First-principles data

With PBEsol+DMFT, we obtain for Be_Ni in γ-dinickel orthosilicate (12.5% Be doping) a largest lasting moment of a d shell in the paramagnet of 1.881 μB and a largest instantaneous moment of a d shell of 1.913 μB.
With DFT-PBEsol, we obtain for Mg_Al (site 1 of 2) in ordered In0.4Al0.6N (C2, no. 5) (1 in every 9 substituted) a net spin moment of the cell of 1 μB and a largest spin moment on one atom of 0.133 μB.
Calculations on Cu11NiPt4 (Fmmm, no. 69) with DFT-r2SCAN yield a density of states within about 0.4 eV of the Fermi level of 0.608 states/eV per atom.
With DFT-HSE06, we obtain for Al_V⁰ in AlRh6V (P4/mmm, no. 123) (32-atom simulation cell) a density of states within about 0.4 eV of the Fermi level of 0.506 states/eV per atom.
With DFT-r2SCAN, we obtain for Ti_Zr (7-fold site) in Zr5Ge4 (P63/mcm, no. 193) (1 in every 20 substituted) a substitution energy of 0.6 eV.
With DFT-HSE06, we obtain for the (1 0 0) CuYS2 surface (Pnma, no. 62) (13.3 Å thin film) an ionization potential of 6.2 eV.
Calculations on AlCuCo3 (P2/m, no. 10) with DFT-PBEsol yield a density of 7.955 g/cm³, a mean distance to the nearest neighbour of 2.418 Å, a lattice constant a of 4.446 Å, a lattice constant b of 2.546 Å, a lattice constant c of 9.994 Å and a β of the conventional cell of 99.40 °.
With r2SCANh, we obtain for ordered NaInAs0.5P0.5 (P-1, no. 2) (remark: doubtful: it includes the strain energy of another functional's geometry) an energy of mixing from NaInP and NaInAs in the C2/m structure of 0.886 meV/atom.
Calculations on lithium chromium diphosphate (P21, no. 4) with DFT-HSE06 yield a theoretical widest gap near the Fermi level of 4.659 eV, a theoretical gap between filled and empty levels of 4.659 eV and a largest spin moment on one atom of 2.590 μB.
Calculations on a neutral W vacancy (next to 6 Se) in Ta2W2SSe7 (P3m1) (48-atom cell) with r2SCAN+D3(BJ) yield a mean outward shift of the defect site's first shell of neighbours of 0.026 Å and a largest shift of a host atom of 0.100 Å.
Calculations on the (10-10) Pd6Ca2Sb3 surface (P-62m, no. 189) (6.6 Å thin film) with DFT-r2SCAN yield a surface energy of 0.9 J/m².
Calculations on the (1 0 0) SnPtRuSc surface (I-4m2, no. 119) (6.4 Å thin film) with vdW-DF3-opt1 yield a theoretical band gap of 0.0 eV.
With r2SCAN+rVV10, we obtain for a substitutional vanadium impurity at the iron site in Pt3Fe (P4/mmm, no. 123) (1 in every 8 substituted) (remark: doubtful) a density of states within about 0.4 eV of the Fermi level of 0.723 states/eV per atom, a spin polarisation near the Fermi level of 0.62 %, a net spin moment of the cell of 5.411 μB and a largest spin moment on one atom of 3.615 μB.
Calculations on the (1 1 0) InLiK2As2 surface (Cmce, no. 64) (9.9 Å thin film) with DFT-r2SCAN yield a surface energy of 0.5 J/m².
With rVV10, we obtain for an atomically thin sheet of InSb2Se (R3m, no. 160) (2 layers thick) (remark: doubtful) a work function of 5.4 eV.
With DFT-r2SCAN, we obtain for In_Zn in ZnAuZr2 (I4/mmm, no. 139) (1 in every 8 substituted) a substitution energy of -0.3 eV.
Calculations on SrMnCr2O8 (P-3) with DFT-HSE06 (remark: not the ground state) yield a theoretical widest gap near the Fermi level of 2.343 eV, a theoretical gap between filled and empty levels of 2.343 eV and a largest spin moment on one atom of 4.221 μB.
Calculations on Cu4Rh2TiAl5 (I4/mmm) with DFT-r2SCAN yield an energy of formation of -0.6 eV per atom.
With DFT-PBEsol, we obtain for the (10-10) surface of WCo (R-3m) (3.9 Å film) a net moment of 0.3 μB per atom.
Calculations on AgAuMgBa (R3m, no. 160) with DFT-PBEsol (remark: without LO-TO splitting) yield a top optical phonon of 250 cm⁻¹.
With AM05, we obtain for Co_Pd (next to 4 Pd, 3 Zn and 4 Zr) in AlZnPd4Zr2 (P-3m1, no. 164) (1 in every 16 substituted) a density of states within about 0.4 eV of the Fermi level of 0.586 states/eV per atom.
Calculations on Vac_Ru⁰ (next to 8 Al) in Al2CoRu (Pmm2, no. 25) (24-atom simulation cell) with DFT (LDA) yield a density of states within about 0.4 eV of the Fermi level of 0.587 states/eV per atom.
Calculations on In3AgRh2La3 (P-62m, no. 189) with SG4 yield a theoretical band gap of 0.0 eV.
Calculations on Sn_Ga (site 2 of 8) in ordered GaSe0.625S0.375 (P3m1, no. 156) (1 in every 24 substituted) with MACE-MPA-0 (machine-learned potential) (remark: doubtful: it includes the strain energy of another functional's geometry) yield a substitution energy of 1.1 eV.
With DFT-r2SCAN, we obtain for Al2CaSe4 (Cccm, no. 66) a lattice constant a of 6.226 Å, a lattice constant b of 10.69 Å and a lattice constant c of 10.69 Å. In the lab, it shows a = 6.33 Å (crystal structure determination, on the paper's own axes).
With revM11, we obtain for Pt substituting for Cr in KCrO2 (C2/m) (1 in 8) a theoretical widest gap near the Fermi level of 8.231 eV, a theoretical gap between filled and empty levels of 8.231 eV and a largest spin moment on one atom of 2.954 μB.
Calculations on S substituting for Se in AgCu8Se6 (R-3) (1 in 12) with DFT-r2SCAN (remark: doubtful: the cells may differ in a second way, such as a distortion that only some of them made, so their differences needn't come from the stated change) yield a substitution energy of -0.2 eV.
With DFT (LDA), we obtain for Sn substituting for Bi in Pd2BiO4 (P-1) (1 in 4) a density of states within about 0.4 eV of the Fermi level of 0.232 states/eV per atom.
Calculations on Co4IrTa (F-43m, no. 216) with DFT-HSE06 yield a largest spin moment on one atom of 2.143 μB.
With r2SCAN+rVV10, we obtain for Cu3Co2Ti3 (P-62m, no. 189) a volume of 13 Å³ per atom.
With r2SCAN+SOC, we obtain for dizirconium silicide (I4/mcm, no. 140) a density of states within about 0.4 eV of the Fermi level of 0.515 states/eV per atom.
With DFT-r2SCAN, we obtain for Zn substituting for Ge (4-fold site) in Ca2Pd4SnGe3 (C222) (1 in 9) a substitution energy of -0.2 eV.